When spinel zinc chromite (-1.2% biaxial strain in the (001) plane) is calculated with r2SCANh (remark: not the ground state), the largest spin moment on one atom is 2.450 μB.

We ran PBE on LaO₆TaTi (Pna2₁) (-2.25% biaxial strain in the (001) plane) and found that its mean in-plane stress, positive in tension is -7.170 GPa.

Experiment gives RbAlO2 (Fd-3m) a volume of 15.47 Å³/atom (diffraction). We ran PET-OMAD-S (machine-learned potential) on rubidium aluminate (RbAlO₂) (Fd3̄m) and found that its volume is 16.3 Å³/atom.

When MoSe₄W (Pmma) (-1% biaxial strain in the (100) plane) is calculated with GFN1-xTB (tight binding), the volume is 19.0 Å³/atom.

When magnesium tin nitride (MgSnN₂) (P3m1) is calculated with BLYP, the formation energy is -0.25 eV/atom.

When hcp cobalt (started as P-3m1) is calculated with RPBE (remark: doubtful), the mean Fermi velocity is 3.406 10⁵ m/s.

When LaLuO₈Ta₂ (C2) (-3.6% biaxial strain in the (100) plane, other dimensions held) is calculated with LDA, the hole mass (harmonic mean over directions) is 2.336 m_e.

When S₅SnW (C2) (+4.5% shear strain between [010] and [100]) is calculated with HSE06@PBE (remark: doubtful: the cells may differ in a second way, such as a distortion that only some of them made, so their differences needn't come from the stated change), the calculated band gap is 1.16 eV.

Experiment gives unstrained SnS2 (P-3m1) a smallest direct gap of 2.88 eV (optical measurement). When berndtite (tin(IV) sulfide) (P3̄m1) (+1.6% biaxial strain in the (0001) plane, other dimensions held) is calculated with LDA, the calculated smallest direct gap is 1.145 eV.

We ran vdW-DF on a sheet of iridium dioxide (IrO₂) (+1% biaxial strain in its plane) and found that its density of states within about 0.2 eV of the Fermi level is 0.926 states/eV per atom, its energy relative to the unstrained cell is 3.720 meV/atom and its mean in-plane stress, positive in tension is 1.849 N/m.

We ran LDA on Cd₂ClI₃ (R3̄m) (remark: doubtful) and found that its hole mass (harmonic mean over directions) is 0.708 m_e.

We ran PBE on IrLaO₄Rb (I4mm) (+1% biaxial strain in the (100) plane) and found that its calculated band gap is 0.00 eV.

In experiments on GeO2 (P42/mnm) at ambient pressure, the volume is 9.20 Å³/atom (diffraction). When rutile germania (P4₂/mnm) (at 2.5 GPa) is calculated with r2SCAN+rVV10, the volume is 9.3 Å³/atom.

When CO₆Si₂ (C2) (-1.5% biaxial strain in the (001) plane, other dimensions held) is calculated with LDA, the mean distance to the nearest neighbour is 1.476 Å, the shortest distance from O to its first shell of neighbours is 1.373 Å and the longest distance from O to its first shell of neighbours is 1.606 Å.

When AlGaIn₂S₆ (P6̄m2) is calculated with PBEsol, the calculated band gap is 0.35 eV.

Experiment gives Al2O3 (R-3c) a density of 3.98 g/cm³ (sapphire, 293 K) and a = 4.758, c = 12.991 Å (α). When corundum (aluminum oxide) is calculated with PBEsol, the density is 3.954 g/cm³, the mean distance to the nearest neighbour is 1.862 Å, the lattice constant a is 4.775 Å, the lattice constant c is 13.01 Å and the mean distance from the Al site to its 6 nearest neighbours is 1.918 Å.

We ran PBEsol on Cs₂HgO₂ (I4/mmm) (+2% biaxial strain in the (001) plane, other dimensions held) and found that its calculated smallest direct gap is 2.103 eV.

We ran MACE-MPA-0 (machine-learned potential) on Cd₂IP (R3̄m) (remark: without LO-TO splitting) and found that its highest zone-center phonon frequency is 174 cm-1.

When a sheet of BiSbTe₃ is calculated with PBEsol, the lattice constant a is 4.277 Å, the lattice constant b is 7.438 Å, the mean distance to the nearest neighbour is 3.017 Å, the height between the outermost atoms is 7.460 Å, the shortest distance from Te to its first shell of neighbours is 2.954 Å and the longest distance from Te to its first shell of neighbours is 3.200 Å.

When Al₂LaO₆Y (R32) is calculated with vdW-DF-cx, the calculated smallest direct gap is 4.482 eV.

We ran PET-OMat-S (machine-learned potential) on CrPd3Co2O6 (C2/m) (-0.75% biaxial strain in the (001) plane) and found that its volume is 10.8 Å³/atom.

When CHf₂N₂Zr (C2) (C2 order) is calculated with PET-OMAD-S (machine-learned potential), the formation energy is -1.70 eV/atom.

We ran rev-vdW-DF2 on BInN₂ (P6̄m2) and found that its formation energy is 0.97 eV/atom.

When CoCuSi₂ (Pmn2₁) is calculated with PET-OMat-S (machine-learned potential) (remark: doubtful: it relaxed to a cell whose proportions differ from the given one's by over 8%; without LO-TO splitting), the highest zone-center phonon frequency is 398 cm-1.

When LiNaSi₂ (C2/c) is calculated with HSE06@PBE, the calculated band gap is 0.96 eV.

We ran PBE on Ge₃Ir₄Ni₄Si₅ (Pm) (remark: doubtful: it includes the strain energy of another functional's geometry) and found that its formation energy is -0.44 eV/atom.

When a sheet of In4TeS3 (+1% biaxial strain in its plane) is calculated with PBE, the mean distance to the nearest neighbour is 2.606 Å, the height between the outermost atoms is 3.489 Å, the shortest distance from S to its first shell of neighbours is 2.552 Å and the longest distance from S to its first shell of neighbours is 2.604 Å.

We ran r2SCAN on Cd₂O₆SnTi (R3) (-1.6% biaxial strain in the (0001) plane) and found that its mean in-plane stress, positive in tension is -5.244 GPa.

When Ag2CuSn (Pmm2) is calculated with PBEsol, the formation energy is 0.01 eV/atom.

When Al₄AsP₃ (Amm2) (on the lattice of Al4P3Sb) is calculated with PBE, the lowest optical phonon at the zone centre (negative if imaginary) is 93.70 cm⁻¹.

We ran PBEsol on M'-type yttrium tantalate (-1.2% biaxial strain in the (001) plane) and found that its longest distance from Y to its first shell of neighbours is 2.444 Å and its strain normal to the (001) plane is 0.827 %.

We ran PET-OMAD-S (machine-learned potential) on Ge₃N₈Sn₃ (Pm) (+2.25% biaxial strain in the (001) plane) and found that its volume is 14.6 Å³/atom.